- tetragonal TbY2O4Cl [P4/mmm, no. 123], at 3 GPa: PBE computed band gap 0.00 eV
- Ga2SeS, sheet: PBE+D3(BJ) computed band gap 2.33 eV
- cubic SrTiO3 [Pm-3m]: HSE06 computed band gap 3.20 eV; vs measured: band gap = 3.2 eV (298 K)
- Sn3GeS8, two-dimensional structure, +2% uniaxial strain along a shortest lattice vector: HSE06 (remark: doubtful: the step to a band edge, which was taken from another method's bands, may not hold here) computed band gap 2.01 eV
- tetragonal Ca2WTeO8 [I-4, no. 82]: HSE06@PBE computed band gap 4.79 eV
- hexagonal Hf5Si3 (hafnium silicide) [P6_3/mcm, no. 193]: PBEsol computed band gap 0.00 eV
- trigonal Mo2S3Se [P-3m1, no. 164]: vdW-DF-C09 computed band gap 0.56 eV; vs measured: Mo2S3Se (alloy, P63/mmc): optical gap = 1.79 eV (1 layer, photoluminescence)
- hexagonal GeSiO4 [P6_3, no. 173]: HSE06@PBE computed band gap 6.30 eV
- orthorhombic Ga5P2As2Sb [Imm2, no. 44]: HSE06 computed band gap 1.33 eV
- monoclinic SnGeSSe [Pm, no. 6]: HSE06@PBE computed band gap 1.00 eV
- rhombohedral Sn2Si3Ge5 [R3m, no. 160], -1.5% uniaxial strain along [0001]: HSE06 (remark: doubtful: the step to a band edge, which was taken from another method's bands, may not hold here) computed band gap 0.00 eV
- Ca3WO6 [P21/c], +1.6% biaxial strain in the (001) plane, other dimensions held: HSE06@PBE computed band gap 4.90 eV; vs measured: unstrained Ca3WO6 (P21/c): band gap = 3.6 eV (powder, diffuse reflectance)
- hexagonal Y2InGaS6 (yttrium indium gallium sulfide) [P-6m2, no. 187], at 3 GPa: PBEsol computed band gap 0.37 eV
- NbWO4 [I-4m2], +2.25% uniaxial strain along [100]: PBE computed band gap 0.00 eV
- trigonal Mo2S3Te [P3m1, no. 156], -1.5% biaxial strain in the (0001) plane: GLLB-SC computed band gap 0.75 eV
- monoclinic Al2TaNbO8 (aluminum tantalum niobium oxide) [Cm, no. 8], +1.5% biaxial strain in the (001) plane, other dimensions held: HSE06@PBE computed band gap 5.56 eV